compound; symmetry; system; theory; remark; result; lab value
hexagonal close-packed platinum; -; -; DFT (PBEsol); -; "calculated density 21.43 g cm⁻³; mean distance to the closest neighbouring atom 2.727 Å; lattice parameter a 2.727 Å; cell parameter along the c axis 4.693 Å; avg. NN distance at the Pt site (12 neighbors) 2.777 Å"; Pt (fcc, Fm-3m): density = 21.4 g/cm³ (293 K)
ScTlMo2O8; P-3m1; uniaxial strain ε = -1.2% along [0001]; DFT-LDA; doubtful; me* 1.28 mₑ; -
GaAl3P2As2; Pmm2; -; DFT (PBE); -; "min. optical phonon freq. at Γ (imag. as negative) 76.87 1/cm; mean clamped-ion dielectric constant 9.538; polarization-averaged long-wavelength refractive index 3.088"; -
CdZnSe2; P3m1; +0.5% biaxial strain in the (0001) plane; Stillinger-Weber (force field); -; "strain energy 0.513 meV/atom; average of the two in-plane principal stresses (tension taken as positive) 0.648 GPa"; -
In3PSb2; P3m1; -; PET-OMat-S (machine-learned potential); -; atomic volume 33.1 A^3/atom; -
ordered Zr0.25Ti0.75N; Cmmm; biaxially strained by +1.6% in the (001) plane; DFT (PBE); -; atomic volume 10.5 A^3/atom; -
YTaO4; P-4m2; -; DFT (PBE); doubtful; me* 0.68 mₑ; -
ε-gallium selenide; -; -; PBE+D3(BJ); -; atomic volume 24.4 A^3/atom; volume = 24.14 Å³/atom (diffraction)
monoclinic GaAlO3; C2/m; -2% biaxial strain in the (001) plane; DFT (PBEsol); -; atomic volume 9.8 A^3/atom; -
MgZn2O3; P3m1; -; DFT (PBE); doubtful; harmonic mean of the directional hole effective masses 0.632 mₑ; -
HfZrS4; Cmmm; -; DFT-LDA; doubtful: it includes the strain energy of another functional's geometry; ΔHf -1.58 eV per atom; -
yttrium oxide; P-421c; biaxially strained by +2.4% in the (110) plane; DFT (PBEsol); -; "strain energy 7.326 meV/atom; average of the two in-plane principal stresses (tension taken as positive) 2.970 GPa"; -
Ta3Si; Pm-3n; same cell size and shape as V3Si; WC; -; DOS near EF (about ±0.2 eV) 0.746 states/eV per atom; -
Na2BiSbO6; R3; biaxially strained by +1% in the (0001) plane; DFT (PBE); -; computed direct band gap 1.494 eV; -
ordered Sn0.25Si0.75C; Amm2; uniaxial strain ε = -0.8% along [100]; GFN1-xTB (tight binding); -; me* 0.42 mₑ; -
Mn2CuAs2O8; P21/c; -; PBE+U; -; max. atomic spin moment ms 4.600 μ_B; -